Computed values

## Al2InAs3 [P3m1]
PBE0@PBE results
calculated lowest direct band-gap energy E_dir: 2.197 eV

## SiP2O7 [P6_3/m], +2% equibiaxial strain in (0001)
HSE06@PBE results
calculated lowest direct band-gap energy E_dir: 7.950 eV

## HfTiO4 [Pc], -0.8% biaxial strain in the (001) plane
DFT-HSE06 results
calculated lowest direct band-gap energy E_dir: 4.747 eV

## double perovskite InAgCs2F6 [Fm-3m], ε_[001] = +3%, uniaxial
DFT-r2SCAN results
calculated lowest direct band-gap energy E_dir: 2.505 eV

## tetragonal perovskite HfSrO3, ε_[100] = +1.5%, uniaxial
HSE06@PBE results
calculated lowest direct band-gap energy E_dir: 5.782 eV
measured: HfSrO3 (Pnma): band gap = 6.1 eV (film, spectroscopic ellipsometry)

## GaAl3As4 [Pm]
HSE06@PBE results
calculated lowest direct band-gap energy E_dir: 1.753 eV
measured: Ga0.25Al0.75As (alloy, F-43m): smallest direct gap = 2.42 eV (300 K, Schottky barrier photoresponse)

## Al3PAs2 [P3m1]
DFT-PBEsol results
calculated lowest direct band-gap energy E_dir: 2.100 eV

## In2CuAuO4 [C2/m]
vdW-DF results
calculated lowest direct band-gap energy E_dir: 0.452 eV

## Al5GaAs6 [Pmm2], -1.5% equibiaxial strain in (001)
PBE+D4 results
calculated lowest direct band-gap energy E_dir: 1.464 eV

## rocksalt CsCl [Fm-3m]
GW (G₀W₀@PBE) results
calculated lowest direct band-gap energy E_dir: 7.598 eV
measured: CsCl (CsCl type, Pm-3m): band gap = 8.3 eV (mostly low-temperature values)

## GaAsP2Te6 [R3]
PBE0@PBE results
calculated lowest direct band-gap energy E_dir: 1.390 eV

## AuScCl4 [C2/m]
PBE+D3(BJ) results
calculated lowest direct band-gap energy E_dir: 1.121 eV